Simulation summary

Calculations on 1T-TiSe2 [P-3m1] (-1.5% uniaxial strain along [1-100]) with rev-vdW-DF2 yield an average volume per atom of 21.2 Å3/atom. When unstrained TiSe2 (P-3m1) is measured, the volume is 21.80 Å³/atom (diffraction).
With PET-OMAD-S (machine-learned potential), we obtain for MgZn3TeSe3 [Cm] an average volume per atom of 24.7 Å3/atom.
With SCAN, we obtain for TaFeSr2O6 [Fm-3m, No. 225] an average volume per atom of 12.5 Å3/atom. When TaFeSr2O6 (P21/c) is measured, the volume is 12.57 Å³/atom (diffraction).
With LDA, we obtain for β-cristobalite silicon(IV) oxide [I-42d, No. 122] (+1.2% equibiaxial strain in (100)) an average volume per atom of 13.4 Å3/atom. When unstrained SiO2 (P3221) is measured, the volume is 12.58 Å³/atom (298 K, diffraction).
Calculations on W3TaSe7Te [P3m1, No. 156] with rVV10 yield an average volume per atom of 22.3 Å3/atom.
With PBEsol, we obtain for ordered Si0.2Ge0.8 [R-3m, No. 166] (+1% equibiaxial strain in (11-20)) an average volume per atom of 22.5 Å3/atom.
With MACE-MPA-0 (machine-learned potential), we obtain for CoMo [Pnma, No. 62] an average volume per atom of 12.9 Å3/atom.
Calculations on SrGeP2O8 [C2/m] with SOGGA11 yield an average volume per atom of 13.7 Å3/atom. In the lab, SrGeP2O8 (C2/c) shows a volume of 12.17 Å³/atom (293 K, diffraction).
Calculations on LiBrF6 [R-3m, No. 166] with LDA yield an average volume per atom of 13.8 Å3/atom.
With SevenNet-l3i5 (machine-learned potential), we obtain for Fe4Pt6CoNi [P4/mmm] (at 2 GPa) an average volume per atom of 13.5 Å3/atom.
With PBEsol, we obtain for Mn3VSe6 [R-3, No. 148] (+1.6% equibiaxial strain in (0001)) an average volume per atom of 18.3 Å3/atom.
With EAM (force field), we obtain for Co5PtPd2 [Cmmm, No. 65] an average volume per atom of 12.6 Å3/atom.
Calculations on Ir2V3Zr3 [Pmm2, No. 25] with r2SCAN yield an average volume per atom of 16.6 Å3/atom.
Calculations on Ca3PbS4 [Cmmm, No. 65] with r2SCAN yield an average volume per atom of 24.2 Å3/atom.
Calculations on TaPd7 [I4/mmm] with EAM (force field) yield an average volume per atom of 15.2 Å3/atom.
Calculations on Pt3NiCaS5O3 [Cm, No. 8] with PBEsol (remark: not the ground state; doubtful) yield an average volume per atom of 18.2 Å3/atom.
Calculations on TiN [P63/mmc] (at 1.5 GPa) with PBEsol yield an average volume per atom of 9.6 Å3/atom. In experiments on TiN (Fm-3m) at ambient pressure, the volume is 9.49 Å³/atom (diffraction).
Calculations on Ge2Sn3ZnO6 [P4mm, No. 99] (external pressure of 1 GPa) with r2SCAN+rVV10 yield an average volume per atom of 15.2 Å3/atom.
Calculations on In4RhLa2Ge2 [I4/mmm, No. 139] with PBEsol yield an average volume per atom of 23.6 Å3/atom.
With MACE-MPA-0 (machine-learned potential), we obtain for rutile-type ZrO2 [P42/mnm] an average volume per atom of 13.3 Å3/atom. When ZrO2 (P21/c) is measured, the volume is 11.74 Å³/atom (diffraction).
Calculations on TiNb4N5 [C2/m] (at 12 GPa) with PET-OMat-S (machine-learned potential) yield an average volume per atom of 10.4 Å3/atom.
Calculations on V3S4Se2 [P3m1] with rVV10 yield an average volume per atom of 19.3 Å3/atom.
With OFR2, we obtain for Ru3Ta [I4/mmm, No. 139] an average volume per atom of 14.4 Å3/atom.
With r2SCAN, we obtain for BiAlO3 [C2/m, No. 12] (+2% equibiaxial strain in (001)) an average volume per atom of 12.4 Å3/atom.